## CaYAl4 (#216)
r²SCAN results
enthalpy of formation: -0.45 eV atom⁻¹

## ThRuSi (#129)
r²SCAN results
enthalpy of formation: -0.86 eV atom⁻¹

## TlPb7S8 (Fm-3m)
PBEsol results
enthalpy of formation: -0.50 eV atom⁻¹

## Ta2B2O7(C2O4) (#8)
r2SCAN+rVV10 results
calculated smallest valence-to-conduction band separation at the same k-point: 4.01 eV

## Rb2SrGeSe4 (P21212)
r²SCAN results
enthalpy of formation: -1.26 eV atom⁻¹

## CaAlSnN3 (#160)
r²SCAN results
electron density-of-states effective mass: 1.16 m0
electron effective mass in the lightest direction: 0.40 m0
electron effective mass in the heaviest direction: 0.90 m0
energy separation to the next conduction band at the CBM: 2.52 eV
hole density-of-states effective mass: 8.83 m0
lowest hole effective mass in any crystal direction: 1.37 m0

## Sr2ZnTeO6 (#12)
HSE06 results
calculated bandgap energy: 3.60 eV
lab value: band gap = 4.14 eV (powder, 298 K, diffuse reflectance)

## Hg6Si2O7 (#12)
r²SCAN results
minimum direct VB1–VB2 splitting near the VBM: 0.96 eV
minimum energy separation to the next conduction band for states near the CBM: 0.81 eV

## Cs8Ta7SbF48 (R3)
r²SCAN results
high-frequency dielectric constant ε∞: 2.05
lowest zone-center optical phonon frequency: 14 cm-1
highest Γ-point phonon frequency including LO–TO splitting: 688 cm-1

## WBeB (#187)
r²SCAN results
crystal density: 12.21 g/cm^3
energy relative to competing phases: 61 meV per atom
cohesive energy of the solid: 6.26 eV atom⁻¹
total density of states (TDOS) at EF: 0.25 per eV per atom

## Sn3O4 (#12)
r2SCAN+rVV10 results
total magnetic moment per atom: 0.00 Bohr magnetons per atom

## KNa2B3O6 (C2/c)
PBEsol, harmonic results
minimum PBEsol ω_opt at Γ (< 0 if imaginary): 69 cm-1
GGA-PBEsol frequency of the top Gamma-point phonon excluding the LO shift: 1532 cm-1
PBEsol frequency of the softest cell-doubling mode (negative values denote imaginary modes): -17 cm-1
PBEsol highest phonon frequency ω_max: 1538 cm-1

## rock-salt LaN
r²SCAN results
mean atomic volume: 18.7 Å³/atom
lab value: volume = 18.30 Å³/atom (diffraction)

## AlC2O3 (#12)
r2SCAN+rVV10 results
mean atomic volume: 10.9 Å³/atom

## Ra2IrH4 (#139)
r²SCAN results
enthalpy of formation: -0.57 eV atom⁻¹

## Mg2SBr2 (#164)
r2SCAN+rVV10 results
crystal density: 3.52 g/cm^3
energy relative to competing phases: 8 meV per atom
cohesive energy of the solid: 3.63 eV atom⁻¹